We ran rSCAN on TaCu2Al3 [P4mm] and found that its electronic density of states near the Fermi level (within about 0.2 eV) is 0.431 states/eV per atom.
We ran BEEF-vdW on CaZnLaAg [P4mm] and found that its electronic density of states near the Fermi level (within about 0.2 eV) is 0.878 states/eV per atom.
When MgYCuZn [F-43m] (on the lattice of MgScCuZn) is calculated with SCAN, the electronic density of states near the Fermi level (within about 0.2 eV) is 0.443 states/eV per atom and the avg. Fermi velocity vF is 5.799 10⁵ m/s.
When Hf3TaNi2 [Fmm2] is calculated with mBEEF, the electronic density of states near the Fermi level (within about 0.2 eV) is 0.853 states/eV per atom.
When Ca2PdSi [Amm2] is calculated with OFR2, the electronic density of states near the Fermi level (within about 0.2 eV) is 0.593 states/eV per atom and the avg. Fermi velocity vF is 4.144 10⁵ m/s.
When AlNbMo4 [P-3m1] is calculated with r2SCAN+rVV10, the electronic density of states near the Fermi level (within about 0.2 eV) is 0.763 states/eV per atom.
When Pt2Au3 [R-3m] (+1% isotropic strain within the (0001) plane) is calculated with OFR2, the electronic density of states near the Fermi level (within about 0.2 eV) is 0.463 states/eV per atom, the strain energy is 2.760 meV atom⁻¹ and the average in-plane stress (σxx + σyy)/2 (tensile > 0) is 2.458 GPa.
When B2 LaCd is calculated with SCAN, the electronic density of states near the Fermi level (within about 0.2 eV) is 1.282 states/eV per atom and the avg. Fermi velocity vF is 2.924 10⁵ m/s.
We ran r2SCAN+D3(BJ) on NbTi2MoB4 [Amm2] and found that its electronic density of states near the Fermi level (within about 0.2 eV) is 0.296 states/eV per atom.
We ran hybrid DFT (HSE06) on Y2ZrCu3 [P-3m1] and found that its electronic density of states near the Fermi level (within about 0.2 eV) is 0.663 states/eV per atom.
We ran hybrid DFT (HSE06) on BaRhAs2 [R-3m] and found that its electronic density of states near the Fermi level (within about 0.2 eV) is 0.315 states/eV per atom and its avg. Fermi velocity vF is 5.974 10⁵ m/s.
We ran DFT (r2SCAN) on Zr2NbIr2 [Immm] (on the lattice of Zr2NbCo2) and found that its electronic density of states near the Fermi level (within about 0.2 eV) is 0.704 states/eV per atom.
We ran DFT (r2SCAN) on VRu3 [Pmm2] and found that its electronic density of states near the Fermi level (within about 0.2 eV) is 0.921 states/eV per atom, its avg. Fermi velocity vF is 3.458 10⁵ m/s, its ħω_p (directional average) is 5.518 eV and its direction-averaged ρλ is 7.800 10⁻¹⁶ Ω m².
When Ta3Ni [P4/mmm] is calculated with OFR2 (remark: doubtful), the electronic density of states near the Fermi level (within about 0.2 eV) is 0.946 states/eV per atom and the avg. Fermi velocity vF is 2.896 10⁵ m/s.
We ran DFT (r2SCAN) on B20-type manganese monogermanide and found that its electronic density of states near the Fermi level (within about 0.2 eV) is 0.491 states/eV per atom, its spin polarization near EF is -15.40 % and its largest local magnetic moment (spin contribution) is 2.853 μB. Measurements on it find an ordered moment of 1.81 μB (for Mn, in a model of a helix of constant moment, at 1.8 K, by neutron diffraction, on a powder).
When TaAl [P21/m] is calculated with MS-B86bl, the electronic density of states near the Fermi level (within about 0.2 eV) is 0.493 states/eV per atom and the avg. Fermi velocity vF is 4.240 10⁵ m/s.
We ran hybrid DFT (HSE06) on LiPtGa [P63/mmc] (on the lattice of ZrPtGa) and found that its electronic density of states near the Fermi level (within about 0.2 eV) is 0.301 states/eV per atom.
When LaYCuZn [P4mm] is calculated with hybrid DFT (HSE06), the electronic density of states near the Fermi level (within about 0.2 eV) is 0.742 states/eV per atom, the avg. Fermi velocity vF is 3.812 10⁵ m/s, the shear modulus (VRH average) is 27.07 GPa, the Young's modulus E in the Hill approximation is 69.75 GPa, the C11 is 85.03 GPa and the C12 is 36.80 GPa.
When Ti3W5 [I-4m2] is calculated with DFT (PBEsol), the electronic density of states near the Fermi level (within about 0.2 eV) is 1.064 states/eV per atom, the shear modulus (VRH average) is 71.45 GPa, the Young's modulus E in the Hill approximation is 194.6 GPa, the C11 is 329.2 GPa, the C12 is 196.8 GPa and the C13 is 180.0 GPa.
When Ni8Sn [I4/mmm] is calculated with SOGGA, the electronic density of states near the Fermi level (within about 0.2 eV) is 1.442 states/eV per atom, the spin polarization near EF is -52.89 % and the largest local magnetic moment (spin contribution) is 0.354 μB.
We ran r2SCAN+rVV10 on ZrCo2P2 [P-3m1] (external pressure of 3 GPa) and found that its electronic density of states near the Fermi level (within about 0.2 eV) is 0.794 states/eV per atom.
We ran HSE12 on SrMg3Cd2 [P6/mmm] and found that its electronic density of states near the Fermi level (within about 0.2 eV) is 0.392 states/eV per atom.
We ran DFT (r2SCAN) on NbMoN [P4/nmm] (+2% isotropic strain within the (001) plane) and found that its electronic density of states near the Fermi level (within about 0.2 eV) is 0.339 states/eV per atom, its strain energy is 19.80 meV atom⁻¹ and its average in-plane stress (σxx + σyy)/2 (tensile > 0) is 12.23 GPa.
We ran PBEsol+D3 on AgInSe2 [R3m] and found that its electronic density of states near the Fermi level (within about 0.2 eV) is 0.181 states/eV per atom and its avg. Fermi velocity vF is 2.841 10⁵ m/s.
When V4N3 [I4/mmm] is calculated with GAM, the electronic density of states near the Fermi level (within about 0.2 eV) is 0.669 states/eV per atom.
When Sc3Ni2Zn [P4/mmm] (+2.4% isotropic strain within the (100) plane) is calculated with AM05, the electronic density of states near the Fermi level (within about 0.2 eV) is 0.740 states/eV per atom, the strain energy is 9.023 meV atom⁻¹ and the average in-plane stress (σxx + σyy)/2 (tensile > 0) is 3.567 GPa.
We ran DFT (PBEsol) on ordered In0.5Al0.5Ag3 [P-6m2] and found that its electronic density of states near the Fermi level (within about 0.2 eV) is 0.296 states/eV per atom.
When Ti4ZnInO2 [P-6m2] (+1.2% isotropic strain within the (10-10) plane) is calculated with r2SCAN+D3(BJ)-ATM+SOC, the electronic density of states near the Fermi level (within about 0.2 eV) is 0.680 states/eV per atom, the strain energy is 3.412 meV atom⁻¹ and the average in-plane stress (σxx + σyy)/2 (tensile > 0) is 3.322 GPa.
When RhPt2Zn [P4/mmm] is calculated with WC, the electronic density of states near the Fermi level (within about 0.2 eV) is 0.806 states/eV per atom and the avg. Fermi velocity vF is 4.241 10⁵ m/s.
We ran DFT (PBEsol) on La2Ni3Si [P-6m2] and found that its electronic density of states near the Fermi level (within about 0.2 eV) is 0.679 states/eV per atom, its shear modulus (VRH average) is 30.44 GPa, its Young's modulus E in the Hill approximation is 82.86 GPa, its C11 is 152.8 GPa, its C12 is 99.62 GPa and its C13 is 70.03 GPa.
We ran LDA (VWN) on TiTa2W3 [P2/m] and found that its electronic density of states near the Fermi level (within about 0.2 eV) is 1.000 states/eV per atom.
When Li2RhIn [F-43m] is calculated with HISS, the electronic density of states near the Fermi level (within about 0.2 eV) is 0.287 states/eV per atom and the avg. Fermi velocity vF is 9.414 10⁵ m/s.